Calculated properties

1. (010) CoNiGeSi surface (Pmc2$_1$, no. 26), film thickness 5.9 Å: PBE E$_{vac}$ − E$_F$ 4.27 eV
2. Co4HfZrSi4 (C2/m), (010) surface, 7.5 Å film: PW91 DOS within ~0.2 eV of E$_F$ 1.052 states/eV per atom
3. 1T-tin diselenide: PBEsol+D3(BJ) calculated VBM–CBM gap 0.27 eV [expt.: band gap 1.2 eV (300 K, optical absorption)]
4. Ga3N2As (Imm2), (100) surface, 3.4 Å film: MACE-MPA-0 (machine-learned potential) γ$_{surf}$ 0.37 J/m^2
5. (110) half-Heusler TaCoSb surface, film thickness 10.5 Å: PBE γ$_{surf}$ 0.98 J/m^2
6. BiSbTe3 (C2/m), sheet, 2 layers: HSE06@PBE E$_{vac}$ − E$_{CBM}$ 4.18 eV
7. Ga$_4$GeS$_8$ (C2/m, no. 12): PBE E$_{form}$ -0.46 eV per atom
8. W$_2$MoSi$_6$ (Fmmm, no. 69): PET-OMat-S (machine-learned potential) incompressibility 211 GPa
9. (11$\bar{2}$0) ScAgS$_2$ surface (R3m, no. 160), film thickness 3.7 Å: PBEsol E$_{vac}$ − E$_{CBM}$ 3.94 eV
10. PtSSe (C2/m, no. 12), neutral S monovacancy, 36 atoms per supercell: GFN1-xTB (tight binding) DOS within ~0.4 eV of E$_F$ 0.341 states/eV per atom
11. (10$\bar{1}$0) CSi$_2$ surface (P$\bar{3}$m1, no. 164), film thickness 11.1 Å: PBEsol E$_{vac}$ − E$_F$ 4.81 eV
12. (110) zinc-blende gallium phosphide surface (F$\bar{4}$3m, no. 216), film thickness 7.8 Å: HSE06@PBE E$_{vac}$ − E$_{VBM}$ 5.82 eV [expt.: ionisation energy 6.01 eV ((110) face)]
13. Al3Sn (I4/mmm), (100) surface, 10.6 Å film: PBEsol γ$_{surf}$ 0.69 J/m^2
14. tantalum (Ta), (110) slab, roughly 14 Å in thickness, outermost Ta sites occupied by Mo: PBEsol ⟨d$_{NN}$⟩ 2.695 Å, geometric thickness (center to center of the outermost atoms) 11.12 Å, substituent–host nearest-neighbor distance in the film 2.639 Å
15. (11$\bar{2}$0) GaAlNAs surface (P3m1, no. 156), film thickness 5.3 Å: PET-OMat-S (machine-learned potential) γ$_{surf}$ 0.30 J/m^2
16. zinc silicon nitride (ZnSiN$_2$) (P2$_1$/c, no. 14): PBE Debye temperature Θ$_D$ from the average sound velocity 651.9 K